| crystal | symmetry | case | functional | result | observed |
|---|---|---|---|---|---|
| monoclinic Ba<sub>2</sub>CaUO<sub>6</sub> | P2<sub>1</sub>/c | neutral O monovacancy (VO), O-rich | r2SCAN | formation energy 5.09 eV | - |
| half-Heusler CaAuBi | - | - | r2SCAN | volume 27.4 Å³/atom | volume 26.80 Å³/atom (diffraction) |
| trigonal Sr<sub>3</sub>Ga<sub>3</sub>Ge<sub>2</sub>TaO<sub>14</sub> | P321 | - | r2SCAN | bulk modulus 102 GPa | - |
| orthorhombic Nb<sub>3</sub>Ir<sub>5</sub> (110) surface | Cmmm | - | r2SCAN | surface energy 2.66 J/m2 | - |